Computed values

With WC, we obtain for SnCaLi (P-6m2, No. 187) (remark: without LO-TO splitting) an ω_max(Γ) of 365 cm⁻¹.
With DFT-PBEsol, we obtain for In3AsSb2 (Imm2, No. 44) (remark: without LO-TO splitting) an ω_max(Γ) of 208 cm⁻¹.
Calculations on Al2Ga6TeSe7 (P3m1, No. 156) with SevenNet-l3i5+D3(BJ) (machine-learned potential) (remark: without LO-TO splitting) yield an ω_max(Γ) of 405 cm⁻¹.
With MACE-MPA-0 (machine-learned potential), we obtain for CrHfC (Pnma, No. 62) (remark: without LO-TO splitting) an ω_max(Γ) of 482 cm⁻¹.
Calculations on NiCoFe2B2 (Cm, No. 8) with SevenNet-0 (machine-learned potential) (remark: without LO-TO splitting) yield an ω_max(Γ) of 636 cm⁻¹.
Calculations on LiKTe (P4/nmm, No. 129) ((001) in-plane biaxial strain of +3%, no out-of-plane cell relaxation) with DFT-PBEsol (remark: without LO-TO splitting) yield an ω_max(Γ) of 314 cm⁻¹.
Calculations on Sn2S3Se (Cm) (+1.5% biaxial strain in the (100) plane, other dimensions held) with PBE+D3(BJ) (remark: without LO-TO splitting) yield an ω_max(Γ) of 309 cm⁻¹.
Calculations on Ni2Fe5 (C2/m, No. 12) with EAM (force field) (remark: without LO-TO splitting) yield an ω_max(Γ) of 379 cm⁻¹.
Calculations on MgAgN (F-43m) with PET-OMat-S (machine-learned potential) (remark: without LO-TO splitting) yield an ω_max(Γ) of 223 cm⁻¹.
Calculations on GeSi2 (C2/m, No. 12) (under uniaxial strain of +3.6% in the [100] direction, other dimensions fixed) with DFT-PBEsol (remark: without LO-TO splitting) yield an ω_max(Γ) of 470 cm⁻¹.
With DFT-PBEsol, we obtain for LiIn2 (P-3m1) (remark: without LO-TO splitting) an ω_max(Γ) of 322 cm⁻¹.
With DFT-PBEsol, we obtain for Pt2Pd (P-3m1, No. 164) (fixed PdNi2 cell) (remark: without LO-TO splitting) an ω_max(Γ) of 339 cm⁻¹.
Calculations on In3GaN3As (P3m1) with DFT-r2SCAN (remark: without LO-TO splitting) yield an ω_max(Γ) of 553 cm⁻¹.
Calculations on HfZrNbN3 (P3m1) with PET-MAD-S 1.6 (machine-learned potential) (remark: without LO-TO splitting) yield an ω_max(Γ) of 523 cm⁻¹.
Calculations on Mo2W (P-3m1, No. 164) (uniaxially strained by -1.2% along [0001]) with DFT-PBEsol (remark: without LO-TO splitting) yield an ω_max(Γ) of 240 cm⁻¹.
Calculations on gallium(III) arsenide with DFT-PBE (remark: without LO-TO splitting) yield an ω_max(Γ) of 252 cm⁻¹. Measurements on it find a highest zone-centre phonon of 267.5 cm⁻¹ (zone-centre TO phonon).
With DFT-PBEsol, we obtain for silicon dioxide (P6222, No. 180) ((0001) biaxial strain, ε = +1.5%) (remark: without LO-TO splitting) an ω_max(Γ) of 1163 cm⁻¹. Experiment gives unstrained SiO2 (rutile (stishovite), P42/mnm) a highest zone-centre phonon of 967 cm⁻¹ (Raman scattering).
With GFN1-xTB (tight binding), we obtain for InGa4P3As2 (Cm, No. 8) (remark: without LO-TO splitting) an ω_max(Γ) of 343 cm⁻¹.
With MACE-MPA-0 (machine-learned potential), we obtain for Zn2SeTe (P3m1) (remark: without LO-TO splitting) an ω_max(Γ) of 190 cm⁻¹.
Calculations on GeSi5 (Imm2, No. 44) (under uniaxial strain of +3% in the [001] direction, other dimensions fixed) with Tersoff (force field) (remark: without LO-TO splitting) yield an ω_max(Γ) of 510 cm⁻¹.
With DFT-PBEsol, we obtain for dicopper oxide (Pn-3m, No. 224) (uniaxially strained by -3% along [111]) (remark: without LO-TO splitting) an ω_max(Γ) of 658 cm⁻¹. In the lab, unstrained Cu2O (Pn-3m) shows a highest zone-centre phonon of 79 meV, or 637 cm⁻¹ (Γ4- (Γ15-) mode).
With DFT-PBEsol, we obtain for CuK5Se3 (P-62m, No. 189) (remark: without LO-TO splitting) an ω_max(Γ) of 196 cm⁻¹.
Calculations on a sheet of palladium ditelluride (biaxial in-plane strain ε = -2%) with DFT-PBEsol (remark: without LO-TO splitting) yield an ω_max(Γ) of 232 cm⁻¹.
Calculations on aluminium nitride (under uniaxial strain of -2.25% in the [11-20] direction, other dimensions fixed) with DFT-PBE (remark: without LO-TO splitting) yield an ω_max(Γ) of 723 cm⁻¹. Measurements on AlN (F-43m) find a highest zone-centre phonon of 646 cm⁻¹ (film, infrared spectroscopic ellipsometry).